DFT results

[PBEsol] GeSi₅C₆ (P3m1), +1.5% uniaxial strain along [11-20]: a = 3.106 Å, c-axis length = 15.22 Å, volumetric mass density = 3.690 g cm⁻³, mean distance to the closest neighbouring atom = 1.893 Å, minimum distance from C to its nearest neighbors = 1.885 Å, maximum first-shell bond length around carbon = 1.985 Å
[PBEsol] Pd₃Cu (Cmmm), -0.8% biaxial strain in the (001) plane: a = 5.324 Å, unit-cell edge length b = 7.603 Å, c-axis length = 2.727 Å, volumetric mass density = 11.51 g cm⁻³, mean distance to the closest neighbouring atom = 2.662 Å, minimum distance from Cu to its nearest neighbors = 2.662 Å
[PBEsol] WFe (Cmmm): a = 3.129 Å, unit-cell edge length b = 4.188 Å, c-axis length = 4.076 Å, volumetric mass density = 14.90 g cm⁻³, mean distance to the closest neighbouring atom = 2.569 Å, minimum distance from W to its nearest neighbors = 2.569 Å
[PBE] Er₂PrMn₁₂ (Immm): a = 3.956 Å, unit-cell edge length b = 9.491 Å, c-axis length = 11.85 Å
[PBE] rhombohedral potassium niobate: a = 5.730 Å, c-axis length = 7.055 Å, volumetric mass density = 4.470 g cm⁻³, mean distance to the closest neighbouring atom = 2.069 Å [lab value: KNbO3 (rhombic, Amm2): density 4.64 g/cm³]
[PBEsol] Al₅InGa₂Sb₂As₆ (Pm), +2% uniaxial strain along [010]: a = 5.770 Å, unit-cell edge length b = 4.223 Å, c-axis length = 16.55 Å, volumetric mass density = 4.457 g cm⁻³, mean distance to the closest neighbouring atom = 2.495 Å, minimum distance from In to its nearest neighbors = 2.612 Å
[PBE] Ba₂ZrTiO₆ (Amm2), +1% biaxial strain in the (100) plane: a = 8.092 Å, unit-cell edge length b = 5.976 Å, c-axis length = 6.024 Å, volumetric mass density = 5.811 g cm⁻³, mean distance to the closest neighbouring atom = 2.133 Å, minimum distance from Ba to its nearest neighbors = 2.824 Å
[PBEsol] HfVO₄ (Pc): a = 5.522 Å, unit-cell edge length b = 4.691 Å, c-axis length = 5.541 Å, volumetric mass density = 7.399 g cm⁻³, mean distance to the closest neighbouring atom = 1.937 Å, β (conventional cell) = 113.4 deg
[PBE+U] Ni4CrGeO8 (F-43m): a = 8.322 Å
[PBEsol] Li₂TiSiO₅ (lithium titanium silicate) (P4/nmm), +1.5% biaxial strain in the (001) plane: a = 6.530 Å, c-axis length = 4.290 Å, volumetric mass density = 3.083 g cm⁻³, mean distance to the closest neighbouring atom = 1.749 Å, minimum distance from Si to its nearest neighbors = 1.644 Å, maximum first-shell bond length around silicon = 1.644 Å [lab value: unstrained Li2TiSiO5 (P4/nmm): a = 6.438, c = 4.4 Å (X-ray powder diffraction)]
[PBEsol] ScNiO₃ (P4mm), at 6 GPa: a = 3.546 Å, c-axis length = 3.969 Å, volumetric mass density = 5.044 g cm⁻³, mean distance to the closest neighbouring atom = 1.887 Å, minimum distance from O to its nearest neighbors = 1.801 Å, maximum first-shell bond length around oxygen = 1.888 Å
[PBEsol] KLiO₈Br₂ (R3̄m), at 5 GPa: a = 5.312 Å, c-axis length = 18.50 Å, volumetric mass density = 3.679 g cm⁻³, mean distance to the closest neighbouring atom = 1.763 Å, average of the 4 shortest interatomic distances from the Br site = 1.634 Å
[PBEsol] NbVO₅ (Cm): a = 12.25 Å, unit-cell edge length b = 3.698 Å, volumetric mass density = 4.091 g cm⁻³, mean distance to the closest neighbouring atom = 1.758 Å, β (conventional cell) = 90.81 deg, maximum first-shell bond length around vanadium = 2.048 Å
[PBE+U] Cu2VSiO5 (P21): a = 4.268 Å, unit-cell edge length b = 6.863 Å, c-axis length = 6.782 Å, β (conventional cell) = 91.80 deg
[PBE] ordered Ga₀.₅Al₀.₅N (P3m1), -0.75% biaxial strain in the (11-20) plane: a = 3.157 Å, c-axis length = 5.104 Å, volumetric mass density = 4.671 g cm⁻³, mean distance to the closest neighbouring atom = 1.913 Å, minimum distance from N to its nearest neighbors = 1.899 Å, maximum first-shell bond length around nitrogen = 1.974 Å
[PBE+U] Li₅NiF₈ (C2/m): a = 10.04 Å, unit-cell edge length b = 5.803 Å, c-axis length = 5.929 Å, β (conventional cell) = 124.2 deg
[PBEsol] CaPd₂P₂ (I4/mmm): a = 4.116 Å, c-axis length = 9.618 Å, volumetric mass density = 6.418 g cm⁻³, mean distance to the closest neighbouring atom = 2.468 Å, minimum distance from P to its nearest neighbors = 2.173 Å, maximum first-shell bond length around phosphorus = 2.444 Å [lab value: a = 4.138 Å (powder X-ray diffraction)]
[PBEsol] Mo₃Ru₆Co (P3m1), -2.25% biaxial strain in the (0001) plane: a = 2.648 Å, c-axis length = 21.89 Å, volumetric mass density = 11.90 g cm⁻³, mean distance to the closest neighbouring atom = 2.605 Å, minimum distance from Co to its nearest neighbors = 2.518 Å, maximum first-shell bond length around cobalt = 2.648 Å
[PBE] BiIn2GaSe6 (R3): a = 7.011 Å, c-axis length = 18.95 Å, volumetric mass density = 6.067 g cm⁻³, mean distance to the closest neighbouring atom = 2.689 Å, minimum distance from Se to its nearest neighbors = 2.639 Å, maximum first-shell bond length around selenium = 3.027 Å
[PBEsol] ordered InP₀.₅As₀.₅ (Pm), Pm order with 44% unlike pairs: a = 7.309 Å, unit-cell edge length b = 4.225 Å, c-axis length = 10.34 Å, volumetric mass density = 5.232 g cm⁻³, mean distance to the closest neighbouring atom = 2.569 Å, β (conventional cell) = 90.06 deg
[PBE+D3(BJ)] PbZnGeS4 (R3m): a = 3.661 Å, c-axis length = 41.64 Å, volumetric mass density = 4.880 g cm⁻³, mean distance to the closest neighbouring atom = 2.458 Å
[PBEsol] Zr₂NbCN₂ (Imm2): a = 3.203 Å, unit-cell edge length b = 4.527 Å, c-axis length = 9.612 Å, volumetric mass density = 7.513 g cm⁻³, mean distance to the closest neighbouring atom = 2.236 Å
[r²SCAN] ordered NbW₀.₇₅Mo₀.₂₅ (Pm), -3% biaxial strain in the (001) plane: a = 2.714 Å, unit-cell edge length b = 8.818 Å, c-axis length = 5.541 Å, volumetric mass density = 12.89 g cm⁻³, mean distance to the closest neighbouring atom = 2.713 Å, minimum distance from W to its nearest neighbors = 2.711 Å
[r²SCAN] Sn4SiGe5 (Imm2), +1.5% biaxial strain in the (001) plane: a = 4.310 Å, unit-cell edge length b = 4.314 Å, c-axis length = 29.83 Å, volumetric mass density = 5.185 g cm⁻³, mean distance to the closest neighbouring atom = 2.585 Å, minimum distance from Sn to its nearest neighbors = 2.617 Å